DFT results

With GGA-PBEsol, we obtain for In2B2P3Sb [R3m, #160] (remark: without LO-TO splitting) a top zone-centre optical mode of 731 1/cm.
Calculations on infinite-layer CaCuO2 ((110) biaxial strain, ε = -1.6%) with r2SCAN meta-GGA yield an ε_⊥ (normal to the (110) plane) of 0.665 %.
Calculations on β-MgAgSb ((100) biaxial strain, ε = +0.75%) with CHGNet 0.3.0 (machine-learned potential) yield a total energy per atom referenced to zero strain of 0.335 meV atom⁻¹ and an avg. in-plane stress (+ = tension) of 0.309 GPa.
Calculations on In2NAs [P3m1, #156] with PET-OMat-S (machine-learned potential) yield a lowest optical-branch frequency at the BZ center (negative for an imaginary mode) of 23.05 1/cm.
With GGA-PBEsol, we obtain for KNbSe3 [R-3, #148] (remark: doubtful) an ε_∞ (isotropic average) of 10.37 and a static refractive index n(0) averaged over directions of 3.220.
With RPA@r2SCAN, we obtain for Zn6ZrO8 [Fm-3m] a formation energy of -1.92 eV atom⁻¹.
Calculations on ordered ZnZr0.5Ti0.5O3 [R3, #146] with HSE06 hybrid DFT yield a ρ of 5.569 g/cm^3, a mean NN distance of 1.957 angstrom, a unit-cell edge length a of 5.191 angstrom, a cell parameter along the c axis of 14.02 angstrom and an average nearest-neighbor distance at the 6-coordinate Zr site of 2.102 angstrom.
With SevenNet-l3i5 (machine-learned potential), we obtain for Sc4InGeC2 [P-6m2, #187] (remark: without LO-TO splitting) a top zone-centre optical mode of 533 1/cm.
Calculations on LiYPdSn [F-43m, #216] with MVS (remark: doubtful: the gap is so narrow that the bands may be inverted) yield an average electron effective mass of 0.48 m_0.
With DD-RSH-CAM, we obtain for Rb6Cl2IBr3 [C2, #5] a calculated energy gap of 7.29 eV.
With HSE06 hybrid DFT, we obtain for LaAuNiZn [R3m, #160] a calculated energy gap of 0.00 eV.
With BLYP, we obtain for HfCuSi2 [P4/nmm, #129] a density of states within about 0.2 eV of the Fermi energy of 0.407 states/eV per atom.
With rVV10, we obtain for PtPdSe4 [P-1, #2] a density of states within about 0.4 eV of the Fermi energy of 0.371 states/eV per atom.
Calculations on AlPO4 [Cmmm] with LAK yield a calculated smallest direct gap of 4.236 eV.
Calculations on Co6Zn3Si2Ge [Cmmm, #65] ((001) biaxial strain, ε = -2%) with r2SCAN meta-GGA yield an atomic volume of 11.0 Å3/atom.
Calculations on PtNi [R-3m, #166] with HSE06 hybrid DFT (remark: without LO-TO splitting) yield a top zone-centre optical mode of 226 1/cm.
Calculations on CdAl2SeTe3 [P1, #1] with r2SCAN meta-GGA yield an atomic volume of 31.3 Å3/atom.
With r2SCAN meta-GGA, we obtain for ZnCuSi [F-43m, #216] (cell parameters taken from AuCuSi) a mean NN distance of 2.487 angstrom and an average nearest-neighbor distance at the 4-coordinate Zn site of 2.487 angstrom.
With WC, we obtain for CdTl4P4S [R3m, #160] an atomic volume of 27.4 Å3/atom.
Calculations on ordered W0.5Mo0.5O3 [R3m, #160] (at 2 gigapascals) with revPBE0 yield an atomic volume of 14.0 Å3/atom.
Calculations on MoWRh6 [P-6m2] with r2SCAN meta-GGA yield an atomic volume of 14.0 Å3/atom.
With HSE06 hybrid DFT, we obtain for ordered Hg0.25Zn0.25Cd0.5S0.25Se0.75 [Cm, #8] a formation energy of -0.67 eV atom⁻¹.
Calculations on LiCu2BiS4 [I-42m] (+1.5% biaxial strain in the (001) plane, other dimensions held) with HSE06 hybrid DFT (remark: without LO-TO splitting) yield a top zone-centre optical mode of 345 1/cm.
With HSE06 hybrid DFT, we obtain for Cs2FeF5 [P4/mmm] a calculated energy gap of 4.91 eV.
Calculations on CsLaPbF6 [P3, #143] with r2SCAN meta-GGA yield a low-frequency dielectric constant of 17.6.
With r2SCAN meta-GGA, we obtain for In2Ga2P3As [P3m1] a lowest optical-branch frequency at the BZ center (negative for an imaginary mode) of 46.97 1/cm.
Calculations on ScAl2N3 [I-4m2, #119] with GGA-PBEsol (remark: without LO-TO splitting) yield a top zone-centre optical mode of 744 1/cm.
Calculations on HfGe2 [Cmcm] (-2% uniaxial strain along [001]) with GGA-PBEsol yield an atomic volume of 17.3 Å3/atom. When unstrained HfGe2 (Cmcm) is measured, the volume is 18.03 Å³/atom (diffraction).
With HSE06 hybrid DFT, we obtain for Ni2TaAl3 [Cmmm, #65] a density of states within about 0.2 eV of the Fermi energy of 0.384 states/eV per atom, a modulus of rigidity (Hill average) of 75.09 GPa, a Young's modulus (Voigt–Reuss–Hill average) of 195.0 GPa, a Voigt-Reuss-Hill Poisson ratio ν_VRH of 0.298, a polycrystalline P-wave velocity of 5.822 km s⁻¹ and a transverse acoustic velocity v_T in polycrystalline form of 3.121 km s⁻¹.
With optPBE-vdW, we obtain for Ti2TaSn [Cmcm, #63] a formation energy of -0.25 eV atom⁻¹.
With GGA-PBEsol, we obtain for SrV2O6 [C2/m] a ρ of 3.236 g/cm^3, a mean NN distance of 1.793 angstrom, a unit-cell edge length a of 11.12 angstrom, a cell length b of 3.682 angstrom, a cell parameter along the c axis of 7.296 angstrom and a cell angle beta (conventional cell) of 101.1 °.
With r2SCAN meta-GGA, we obtain for monoclinic AlNbO4 [C2/m, #12] (+3% strain along [010], no Poisson relaxation) a mean NN distance of 1.868 angstrom and a largest O–ligand distance in the first coordination shell of 2.163 angstrom.